We ran DD-RSH-CAM on C6H8I4Hg2N2 (P-1) and found that its theoretical smallest direct gap is 4.560 eV.
When C12H8N2O4 (P-1) (at p = 2 GPa) is calculated with HSEsol, the theoretical smallest direct gap is 3.457 eV and the hole mass (harmonic mean over directions) is 4.169 m_e.
We ran SCAN on CaPdO3 (P63/mmc) and found that its theoretical smallest direct gap is 2.035 eV.
We ran HLE16 on CS2 (Cmce) and found that its theoretical smallest direct gap is 3.763 eV.
We ran PBEsol0 on Ba2InSnP (P21/m) (remark: doubtful) and found that its theoretical smallest direct gap is 0.942 eV.
When BeZnHg3Te5 (Pm) (-3% biaxial strain in the (001) plane) is calculated with HSE06, the theoretical smallest direct gap is 0.718 eV, the energy relative to the unstrained cell is 14.57 meV/atom and the mean in-plane stress, positive in tension is -2.598 GPa.
We ran HSE06+D3 on LiBiO2 (P21/m) and found that its theoretical smallest direct gap is 3.475 eV.
When PbGe3O8 (C2/m) (-1.6% uniaxial strain along [010]) is calculated with HSE06@PBE, the theoretical smallest direct gap is 2.256 eV.
When SrCaY4O8 (F-43m) (under biaxial strain of -1.6% in the (001) plane) is calculated with mBJ, the theoretical smallest direct gap is 5.707 eV.
We ran DD-PBE0 on InSbCl6 (C2/m) and found that its theoretical smallest direct gap is 3.278 eV.
When GaSbAl4N2P4 (Cm) is calculated with LDA, the theoretical smallest direct gap is 0.984 eV.
We ran DD-r²SCANH on CsCl-type BaS (at p = 6 GPa) and found that its theoretical smallest direct gap is 2.590 eV. Experiment gives BaS (NaCl structure, Fm-3m) at ambient pressure a smallest direct gap of 3.94 eV (2 K, at X).
We ran r²SCAN on SrAl2O4 (P21) and found that its theoretical smallest direct gap is 4.996 eV. Experimentally, it has an optical gap of 6.5 eV (onset of fundamental absorption in VUV spectra).
When AuAlTiSe4 (I-4) (fixed AgAlTiSe4 cell) is calculated with CAM-B3LYP, the theoretical smallest direct gap is 4.656 eV and the median energy of the optical transitions is 7.626 eV.
When Zn4P6N12S (I-43m) (uniaxial [111] strain of -1.5%) is calculated with PBEsol, the theoretical smallest direct gap is 4.381 eV.
We ran r²SCAN on SbTlF6 (R-3) and found that its theoretical smallest direct gap is 4.957 eV.